First-principles data

compound  space group  system  functional  remark  result  measured
InAlGa2N3P  Pm, no. 6  -  RPBE  -  volume per atom 15 Å³ per atom  -
NiCu$_{7}$  C2/m  -  GFN1-xTB (tight binding)  -  lowest zone-center optical phonon frequency (negative if imaginary) 74.79 1/cm  -
Ga$_{5}$AlN$_{6}$  Cm  (100) in-plane biaxial strain of +4.5%  HSE06@PBE  -  calculated E$_{g}$ 2.4 eV  -
B$_{3}$P$_{2}$As  Imm2  -  DFT (PBEsol)  -  compression modulus 160 GPa  -
6H-zinc sulfide  P6$_{3}$mc  -  PET-OMat-S (machine-learned potential)  -  shear modulus (VRH average) 34.49 GPa; E$_{VRH}$ 88.94 GPa; C11 119.1 GPa; C12 53.05 GPa; C13 38.56 GPa; C33 134.8 GPa  ZnS (F-43m): shear modulus 30.9 GPa (isotropic average of measured elastic constants); ZnS (phase not stated): Young's modulus 75 GPa (CVD material)
WMoS$_{2}$Te$_{2}$  P$\bar{6}$m2  -  rVV10  -  compression modulus 47 GPa  -
Ge$_{6}$SeTe$_{5}$  Cm  (001) in-plane biaxial strain of -1%  DFT-LDA  doubtful  directionally averaged hole effective mass (harmonic mean) 0.138 m0  -
aluminum niobate (AlNbO$_{4}$)  P2$_{1}$  -  PBEsol+U  doubtful  directionally averaged hole effective mass (harmonic mean) 2.464 m0  -
InGa$_{3}$P$_{4}$  P3m1  -  r2SCAN meta-GGA  -  calculated E$_{g}$ 1.0 eV  -
GaAlP2  P3m1  -1.5% uniaxial strain along [0001]  DFT-LDA  without LO-TO splitting  maximum zone-center phonon frequency (no LO-TO splitting) 447 1/cm  -
zinc-blende gallium nitride  -  +1.6% axial strain in the [001] direction  PET-OMAD-S (machine-learned potential)  -  lowest zone-center optical phonon frequency (negative if imaginary) 524.1 1/cm  -
SrFeNO$_{2}$  P4/mmm  (001) in-plane biaxial strain of +1%  SevenNet-0 (machine-learned potential)  -  energy relative to the unstrained structure 1.476 meV per atom; mean biaxial stress (tension positive) 1.988 GPa  -
TiVO$_{4}$  Pmn2$_{1}$  -  DFT (PBE)  -  density ρ 3.935 g cm⁻³; nearest-neighbor distance averaged over all atoms 1.875 Å; cell parameter a 3.841 Å; lattice constant b 3.709 Å; c 9.642 Å; shortest interatomic distance involving V 1.778 Å  -
OsFe$_{5}$Pt$_{2}$  Cmmm  -  DFT (PBE)  -  net magnetization 1.5 μB per atom  -
TaTiCN  P4/mmm  -  PET-MAD-S 1.6 (machine-learned potential)  -  volume per atom 10 Å³ per atom  -
In$_{4}$P$_{2}$AsSb  R3m  -  MACE-MPA-0 (machine-learned potential)  without LO-TO splitting  maximum zone-center phonon frequency (no LO-TO splitting) 304 1/cm  -
CdZn$_{3}$O$_{4}$  Amm2  -  DFT (PBE)  -  conduction-band effective mass 0.10 m0  -
wurtzite gallium phosphide  -  -2.4% axial strain in the [0001] direction  DFT (PBEsol)  without LO-TO splitting  maximum zone-center phonon frequency (no LO-TO splitting) 383 1/cm  unstrained GaP (zinc blende, F-43m): highest zone-centre phonon 367 cm⁻¹ (Raman spectroscopy)
Ni  Im-3m  at 10 GPa  DFT-LDA  -  cell parameter a 2.686 Å; density ρ 10.06 g cm⁻³; nearest-neighbor distance averaged over all atoms 2.326 Å; shortest Ni–neighbor distance in the first coordination shell 2.326 Å; longest Ni–neighbour distance in the first coordination sphere 2.326 Å; change in cell volume -3.521 %  Ni (Fm-3m) at ambient pressure: density 8.85 g/cm³ (99.0% Ni, annealed); Ni (bcc, Im-3m): a = 2.82 Å (film, for GaAs(001), epitaxial on GaAs(001), grown at 170 K)
VBC  P$\bar{6}$m2  +2.4% (11$\bar{2}$0) biaxial strain, out-of-plane dimension fixed  r2SCAN meta-GGA  -  density of states within about 0.2 eV of the Fermi energy 0.582 states/eV per atom; mean Fermi speed 4.071 10⁵ m/s  -
C15 ScAl$_{2}$  -  (001) in-plane biaxial strain of +1.5%  WC  -  lowest zone-center optical phonon frequency (negative if imaginary) 146.5 1/cm  -
HfNbN$_{2}$  P$\bar{6}$m2  -  DFT (PBE)  -  density of states within about 0.2 eV of the Fermi energy 0.502 states/eV per atom; mean Fermi speed 5.398 10⁵ m/s  -
PtNiSi  F$\bar{4}$3m  -  DFT-LDA  -  density of states within about 0.2 eV of the Fermi energy 0.578 states/eV per atom; mean Fermi speed 6.919 10⁵ m/s  -
InGaSSe  -  2D slab, uniaxial ε = +2% along the shortest lattice translation  DFT (PBE)  -  conduction-band effective mass 0.20 m0  -